## bcc Fe [#229], uniaxial strain ε = -2.4% along [001]
DFT (PBEsol) results
volume: 10.7 Å³ per atom
experiment: unstrained Fe (Im-3m): volume = 11.70 Å³/atom (8 K, diffraction)

## Ga$_{4}$Br$_{7}$ [#166], (0001) biaxial strain, ε = -0.75%
HSE06@PBE results
calculated band gap: 2.91 eV

## ordered In$_{0.5}$Al$_{0.5}$Sb$_{0.75}$As$_{0.25}$ [#160]
HSEsol results
calculated band gap: 0.20 eV

## R8 Si, (0001) biaxial strain, ε = +0.5%
SCC-DFTB (tight binding) results
volume: 18.3 Å³ per atom
experiment: unstrained Si (Fd-3m): volume = 20.02 Å³/atom (diffraction)

## ordered Li$_{0.8}$Na$_{0.2}$F [#139], shear strain of +3.38% between the [001] and [100] directions
mBJ results
mean electron effective mass: 0.83 electron masses

## ordered Hf$_{0.5}$Zr$_{0.25}$Ti$_{0.25}$Si [#6]
SevenNet-0 (machine-learned potential) results
formation energy: -0.85 eV per atom

## HfS$_{2}$, sheet, +3% in-plane uniaxial strain perpendicular to the shortest lattice vector
r2SCAN+rVV10 results
electron affinity: 5.03 eV

## V5B2Si [I4/mcm], +3% uniaxial strain along [110]
WC results
calculated band gap: 0.00 eV